{"compound": "PdF2-type MgF2", "system": "under 5 GPa pressure", "method": "DFT (PBEsol)", "remark": "without LO-TO splitting", "highest optical phonon frequency at Γ [cm⁻¹]": 488, "experimental value": "MgF2 (P42/mnm) at ambient pressure: highest zone-centre phonon 515 cm⁻¹ (polarized Raman scattering at room temperature)"}
{"compound": "tetragonal TiPbO3", "system": "-2% (110) biaxial strain", "method": "DFT (PBEsol)", "remark": "doubtful", "lattice parameter c [angstrom]": 4.174, "minimum first-shell coordination distance d_min of Ti [angstrom]": 1.777, "experimental value": "unstrained TiPbO3 (P4mm): a = 3.904, c = 4.157 Å (295 K, experimental ambient value quoted from Joseph et al.)"}
{"compound": "Bi2La", "space_group": "Cmmm, orthorhombic", "system": "at the lattice parameters of LaSn2", "method": "DFT (PBE)", "mean density of states in a window of roughly ±0.2 eV centred on EF [states/eV per atom]": 0.437}
{"compound": "SbScSeTe2", "system": "sheet", "method": "r2SCAN meta-GGA", "theoretical bandgap energy [eV]": 1.04}